chalcopyrite CdGeP₂ in I-42d, tetragonal, point defect Bi(Ge), sublattice concentration 1/10
functional: PBEsol0
remark: doubtful
theoretical widest gap in the density of states around E_F: 0.999 eV
measured: undoped CdGeP2 (I-42d): band gap 1.8 eV

ordered VPtS₁.₅Se₂.₅ in P1, triclinic, point defect Cr(V) (next to 3 S and 3 Se), sublattice concentration 1/4
functional: HSE06
theoretical widest gap in the density of states around E_F: 0.413 eV
theoretical ε(lowest unoccupied) − ε(highest occupied): 0.413 eV
M_tot per cell: 5 μ_B
largest local spin magnetic moment μ_spin: 2.931 μ_B

CuGaCl₂I₂ in P1, triclinic, point defect Br(Cl) (site 1 of 2), sublattice concentration 1/12
functional: HSE06
theoretical widest gap in the density of states around E_F: 3.546 eV
theoretical ε(lowest unoccupied) − ε(highest occupied): 3.546 eV

ordered Ga₀.₇₅Al₀.₂₅P in I2₁2₁2₁, orthorhombic
functional: mBEEF
theoretical widest gap in the density of states around E_F: 2.140 eV
theoretical ε(lowest unoccupied) − ε(highest occupied): 2.140 eV

Nb₄Rh₅As₅ in C2, monoclinic, point defect Fe(Rh) (7-fold site), sublattice concentration 1/10
functional: GW (G0W0 from r²SCAN)
theoretical widest gap in the density of states around E_F: 0.516 eV
theoretical ε(lowest unoccupied) − ε(highest occupied): 0.516 eV

B₄PAs₂Sb in Pmm2, orthorhombic
functional: GFN1-xTB (tight binding)
theoretical widest gap in the density of states around E_F: 1.119 eV
theoretical ε(lowest unoccupied) − ε(highest occupied): 1.119 eV

Sb₂Te₃, 2D sheet
functional: r²SCAN
theoretical widest gap in the density of states around E_F: 0.886 eV
theoretical ε(lowest unoccupied) − ε(highest occupied): 0.886 eV

spinel ZnGa₂O₄, point defect Rh(Zn), x_Rh = 12.5%
functional: TASK
theoretical widest gap in the density of states around E_F: 2.040 eV
theoretical ε(lowest unoccupied) − ε(highest occupied): 2.040 eV

B₆P₃AsSb₂ in Cm, monoclinic, point defect As(B) (q = 0) (next to 1 P), supercell of 36 atoms
functional: vdW-DF2
theoretical widest gap in the density of states around E_F: 0.327 eV
theoretical ε(lowest unoccupied) − ε(highest occupied): 0.000 eV

Sr₈AuAs₅ in I-4, tetragonal, point defect Asᵢ (q = 0), supercell of 28 atoms
functional: HSE06
theoretical widest gap in the density of states around E_F: 1.431 eV
theoretical ε(lowest unoccupied) − ε(highest occupied): 0.000 eV

ReSeTe, 2D sheet
functional: HSE06
theoretical widest gap in the density of states around E_F: 1.707 eV
theoretical ε(lowest unoccupied) − ε(highest occupied): 1.707 eV

La₂ZrO₅ in Cmcm, orthorhombic
functional: HSE06
theoretical widest gap in the density of states around E_F: 5.093 eV
theoretical ε(lowest unoccupied) − ε(highest occupied): 5.093 eV

chalcopyrite CdSiAs₂ in I-42d, tetragonal, point defect Zr(Cd), sublattice concentration 1/8
functional: DSH
theoretical widest gap in the density of states around E_F: 0.612 eV
theoretical ε(lowest unoccupied) − ε(highest occupied): 0.474 eV
M_tot per cell: 2 μ_B
largest local spin magnetic moment μ_spin: 0.912 μ_B
measured: undoped CdSiAs2 (chalcopyrite, I-42d): band gap 1.6 eV (298 K)

ordered HfSn₀.₅Ge₀.₅O₄ in Pmmm, orthorhombic
functional: HSE06@PBE
theoretical widest gap in the density of states around E_F: 3.736 eV
theoretical ε(lowest unoccupied) − ε(highest occupied): 3.736 eV

wurtzite-stannite Cu₂ZnSiSe₄
functional: LDA
theoretical widest gap in the density of states around E_F: 0.567 eV
theoretical ε(lowest unoccupied) − ε(highest occupied): 0.567 eV
measured: band gap 2.2 eV (wurtz-stannite, indirect, E parallel to c, extrapolated to 0 K)

ordered Ga₀.₂Al₀.₈P₀.₄Sb₀.₆ in Imm2, orthorhombic
functional: r²SCAN
theoretical widest gap in the density of states around E_F: 1.084 eV
theoretical ε(lowest unoccupied) − ε(highest occupied): 1.084 eV